Simulation summary

ZrMoW2N2 [Amm2]
functional: GGA-PBEsol
cell volume per atom: 13.0 Å³/atom

AuNi₅ [P4/mmm, #123]
functional: rVV10+SOC
total magnetic moment per atom: 0.46 μB/atom

CuGaY₂ [P4/mmm, #123]
functional: MACE-MPA-0 (machine-learned potential)
C44: 43.66 GPa
Poisson's ratio (Hill): 0.276
polycrystalline longitudinal sound velocity: 4.567 km/s
speed of sound (shear waves, polycrystal): 2.539 km/s
Debye temperature Θ_D from the average sound velocity: 299.7 K

WMoTiC3 [P-6]
functional: HISS
calculated bandgap: 0.00 eV

Ag₂Cu₂Zn [I4/mmm, #139]
functional: r²SCAN
crystallographic density D_x: 9.557 g/cm3
mean nearest-neighbour (NN) spacing: 2.591 Å
unit-cell parameter a: 2.855 Å
c-axis lattice parameter: 17.41 Å
Cu-site bond length averaged over the 13 nearest neighbours: 2.715 Å

Bi₄GeTe₇ [P3̄m1, #164], (0001)-plane biaxial strain: -3%
functional: rVV10
remark: without LO-TO splitting
top zone-centre optical mode: 148 1/cm

SSn₄Sr₂Te₅ [C2/m, #12]
functional: revTPSS
remark: doubtful: it includes the strain energy of another functional's geometry
E_f: -0.82 eV/atom

MgTe [Fm3̄m, #225], (001) plane strained biaxially by +1.5%, remaining dimensions unchanged
functional: DFT-LDA
calculated bandgap: 0.29 eV
lab value: unstrained MgTe (phase not stated): band gap = 3.49 eV

CuIrRuTi [Pmmm, #47]
functional: r²SCAN+D3(BJ)
cell volume per atom: 13.3 Å³/atom

Pt3InC [Pm-3m]
functional: GGA-PBEsol
calculated bandgap: 0.00 eV

1T-PdSe2 [P-3m1]
functional: HSE12s
calculated bandgap: 0.00 eV
lab value: PdSe2 (Pbca): band gap = 0.4 eV (thermal gap)

BrFSn [C2/m, #12], P = 6 GPa
functional: r²SCAN+rVV10
calculated minimum direct energy gap: 2.122 eV

Co₂RuW [P4/mmm, #123]
functional: HSE
E_f: 0.34 eV/atom

CoF₆Rh [R3̄, #148]
functional: GGA-PBEsol
softest optical mode frequency at q = 0 (negative if unstable): 136.5 1/cm

Ag₂MgPd₃ [P3̄m1, #164]
functional: PET-OMat-S (machine-learned potential)
bulk modulus K: 116 GPa

Co₂MnNi₂ [C2/m, #12]
functional: GGA-PBEsol
total magnetic moment per atom: 1.16 μB/atom

K₃La₂Te₆Y [C2/m, #12]
functional: GGA-PBEsol
bulk modulus K: 28 GPa

CoCu2In2 [P3m1], at 16 GPa
functional: HSE12s
remark: doubtful: the run may have ended in a false, metastable or unconverged electronic or spin state
DOS within ~0.2 eV of E_F: 0.327 states/eV per atom
degree of spin polarisation around E_F: -45.64 %
largest atomic spin magnetic moment: 2.320 Bohr magnetons

rhombohedral S
functional: DFT-LDA
softest optical mode frequency at q = 0 (negative if unstable): 117.1 1/cm

CHf₂N₄ [P3̄m1, #164]
functional: SevenNet-0 (machine-learned potential)
E_f: -1.20 eV/atom

AgLi₂PS₄ [I4̄2m, #121], shear strain of +6.75% between the [100] and [001] directions
functional: HLE17
calculated minimum direct energy gap: 3.205 eV

In₂ZnZr [I4/mmm, #139]
functional: PET-OMat-S (machine-learned potential)
softest optical mode frequency at q = 0 (negative if unstable): 66.74 1/cm

V7Ir [I4/mmm]
functional: GGA-PBEsol
softest optical mode frequency at q = 0 (negative if unstable): 151.2 1/cm

RuTiZr₂ [I4/mmm, #139]
functional: PET-MAD-S 1.6 (machine-learned potential)
softest optical mode frequency at q = 0 (negative if unstable): 117.4 1/cm

AuCaSbSr [F4̄3m, #216], uniaxial strain ε = +0.75% along [100]
functional: r²SCAN+rVV10
strain energy per atom: 0.245 meV/atom
longitudinal stress in uniaxial tension (+) or compression (−): 0.391 GPa

D03 AlFe₃, (001) plane strained biaxially by +2%, remaining dimensions unchanged
functional: HSE
calculated bandgap: 0.00 eV
lab value: unstrained AlFe3 (Fm-3m): band gap = 0 eV (metallic, no gap)

AsBaBiO₆ [P312, #149], using the SrBiAsO₆ cell parameters
functional: r²SCAN
remark: without LO-TO splitting
top zone-centre optical mode: 703 1/cm

LaAlSi2 [P-3m1]
functional: GGA-PBEsol
cell volume per atom: 21.1 Å³/atom
lab value: volume = 21.80 Å³/atom (diffraction)

alpha-Cl₂Mg [R3̄m, #166]
functional: DFT-LDA
calculated bandgap: 5.37 eV
lab value: band gap = 9.2 eV

Cs2Ni2CoS4 [Fmmm]
functional: r²SCAN+rVV10
total magnetic moment per atom: 0.11 μB/atom

Ag₄AuRh [Pmmm, #47]
functional: optB86b-vdW
total magnetic moment per atom: 0.07 μB/atom

Al₂In₂N₃P [C2, #5]
functional: WC
cell volume per atom: 15.0 Å³/atom